DFT results

We ran DFT (r2SCAN) on 2H-AgAlO2 and found that its average volume per atom is 11.0 Å³/atom. Experimentally, it has a volume of 11.09 Å³/atom (diffraction).
When CuZn9O10 in P1 is calculated with r²SCAN+U+rVV10, the shear modulus μ is 36.4 GPa and the Young's modulus E is 101 GPa.
We ran DFT (r2SCAN) on TiNbNi2 in P4/mmm and found that its average volume per atom is 13.7 Å³/atom.
When GeNbO in P-421m is calculated with DFT (r2SCAN), the E_hull (compound itself excluded from the hull) is 104 meV atom⁻¹, the atomisation energy per atom is 5.84 eV atom⁻¹ and the total density of states (TDOS) at EF is 0.24 per eV per atom.
We ran r²SCAN+U on Nb4VO12 in P1 and found that its compression modulus is 90 GPa.
We ran DFT (r2SCAN) on NbIn5Al in P4/mbm and found that its average volume per atom is 24.4 Å³/atom.
When TlFeO(CO3) in P21/c is calculated with r²SCAN+U, the theoretical Eg^dir is 1.65 eV.
When NiPd5 in P-6m2 (double counting: fixed, bands: pbesol, kelvin: 600) is calculated with PBEsol+DMFT at 600 K with a fixed double counting, the magnetic-ion character at the poorer band edge in DMFT, set to 0 if gapless or if a wide band determines the gap is 0.00 %.
When PtIn2Se5 in P-3m1 is calculated with r²SCAN+rVV10, the net spin moment is 0.00 μB/atom.
When the (011) facet of C26H26O2N10S14 in P-1 is calculated with r²SCAN+rVV10, the ionization potential is 4.23 eV.
We ran DFT (r2SCAN) on Ga2RuO5 in C2/c and found that its E_form is -1.69 eV atom⁻¹.
We ran DFT (r2SCAN) on ZrO2 in C2/c (no spin) and found that its theoretical bandgap energy is 4.74 eV. As measured, ZrO2 (P21/c) has a band gap of 5.5 eV.
We ran AFQMC on cohesion (with the RPA's size correction) on MgCdTeSe in R3m and found that its AFQMC cohesive energy is 2.87 eV atom⁻¹ and its proportion of the cohesion energy arising from correlation effects is 36 %.
We ran DFT (r2SCAN) on V2AuGe in P1 and found that its E_form is -0.26 eV atom⁻¹.
We ran HSE06+D3 on Tl6Se2S in P31m and found that its theoretical Eg^dir is 1.34 eV, its theoretical Eg (with SOC) is 0.86 eV, its ρ is 8.93 g cm⁻³ and its E_hull (compound itself excluded from the hull) is 10 meV atom⁻¹.
We ran r²SCAN+U on Ni2FeRuO6 in R3 and found that its E_hull (compound itself excluded from the hull) is 19 meV atom⁻¹.